Simulation summary

r2SCAN run on NbRhAl₂ (space group P4/mmm) finished: unit cell dimension a = 2.941 angstrom, unit-cell parameter c = 6.900 angstrom, volumetric mass density = 6.951 g/cc, average nearest-neighbor distance = 2.633 angstrom, shortest interatomic distance d_min = 2.557 angstrom
r2SCAN run on BaMg6Zn4 (space group P-6m2), In substituting for Zn (8-fold site), 1 in 12 finished: unit cell dimension a = 7.845 angstrom, unit-cell parameter c = 4.565 angstrom, mean dopant-site bond length (CN = 8) = 2.941 angstrom, change in average atomic volume = 1.444 %
PBEsol run on TaCrB₄ (space group P6/mmm), Ti_Cr center, 1 of 4 replaced finished: unit cell dimension a = 3.048 angstrom, unit-cell parameter c = 6.253 angstrom, mean dopant-site bond length (CN = 12) = 2.306 angstrom, change in average atomic volume = 1.347 %
r2SCAN run on GaAlBAs3 (space group Pm), Si substituting for Ga (site 1 of 2), 1 in 4 finished: unit cell dimension a = 6.634 angstrom, lattice constant b = 3.806 angstrom, unit-cell parameter c = 9.251 angstrom, mean dopant-site bond length (CN = 4) = 2.361 angstrom, change in average atomic volume = -0.590 %
PBEsol run on Cs₄IrO₄ (space group C2/m) finished: unit cell dimension a = 10.33 angstrom, lattice constant b = 6.639 angstrom, unit-cell parameter c = 6.662 angstrom, volumetric mass density = 6.065 g/cc, average nearest-neighbor distance = 2.370 angstrom, interaxial angle β in the conventional cell = 109.2 deg; vs observed: b = 6.716, c = 6.604 Å (single crystal, X-ray diffraction, on the paper's own axes)
HSE06 run on CsRbOsO₄ (space group I4̄) finished: unit cell dimension a = 6.742 angstrom, unit-cell parameter c = 8.552 angstrom, volumetric mass density = 4.038 g/cc, average nearest-neighbor distance = 2.100 angstrom, shortest interatomic distance d_min = 1.763 angstrom
r2SCAN run on Ca₂Pt₄Ga₃Al (space group P4̄m2) finished: unit cell dimension a = 4.112 angstrom, unit-cell parameter c = 10.94 angstrom
r2SCAN run on Cd₂Zn₂S₃Se (space group R3m), In_Cd center (site 1 of 2), 1 of 8 replaced finished: unit cell dimension a = 4.030 angstrom, unit-cell parameter c = 40.08 angstrom, mean dopant-site bond length (CN = 4) = 2.560 angstrom, change in average atomic volume = 1.165 %
HSE06+D3 run on Cu2SnCl6 (space group R-3) finished: unit cell dimension a = 6.411 angstrom, unit-cell parameter c = 18.36 angstrom, volumetric mass density = 3.495 g/cc, average nearest-neighbor distance = 2.280 angstrom, average interlayer spacing = 6.120 angstrom
PBEsol run on MnPtNi₂ (space group I4̄m2), Cr_Mn center, 1 of 8 replaced (remark: doubtful) finished: unit cell dimension a = 3.618 angstrom, unit-cell parameter c = 7.315 angstrom, mean dopant-site bond length (CN = 12) = 2.556 angstrom, change in average atomic volume = -0.161 %
r2SCAN run on Nb₂VPd₉ (space group P4/mmm), W_Nb center, 1 of 4 replaced finished: unit cell dimension a = 3.933 angstrom, unit-cell parameter c = 11.74 angstrom, mean dopant-site bond length (CN = 12) = 2.767 angstrom, change in average atomic volume = -0.400 %
r2SCAN run on MgCo₂B₂ (space group I4/mmm), In_Mg center, 1 of 5 replaced finished: unit cell dimension a = 3.454 angstrom, unit-cell parameter c = 8.145 angstrom, mean dopant-site bond length (CN = 16) = 2.663 angstrom, change in average atomic volume = 1.093 %
r2SCAN run on Mg₆ZnO₇ (space group I4/mmm), Ag_Mg center (site 3 of 3), x_Ag = 16.7% finished: unit cell dimension a = 2.986 angstrom, unit-cell parameter c = 31.34 angstrom, mean dopant-site bond length (CN = 6) = 2.279 angstrom, change in average atomic volume = 7.099 %
r2SCAN run on NbO (space group Pm-3m), Pb substituting for Nb, 1 in 12 finished: unit cell dimension a = 4.270 angstrom, mean dopant-site bond length (CN = 4) = 2.328 angstrom, change in average atomic volume = 3.754 %
HSE06 run on Na₃NiF₆ (space group P2₁/c), Cl_F center (site 2 of 3), 1 of 24 replaced (remark: doubtful: the cells may differ in a second way, such as a distortion that only some of them made, so their differences needn't come from the stated change) finished: unit cell dimension a = 5.515 angstrom, lattice constant b = 5.763 angstrom, unit-cell parameter c = 9.608 angstrom, average nearest-neighbor distance at the doped site = 2.173 angstrom
r2SCAN run on Cs₂Rb₂HgBi₂ (space group R3̄m), Sn_Bi center, 1 of 8 replaced finished: unit cell dimension a = 6.429 angstrom, unit-cell parameter c = 32.44 angstrom, average nearest-neighbor distance at the doped site = 2.689 angstrom, change in average atomic volume = -0.015 %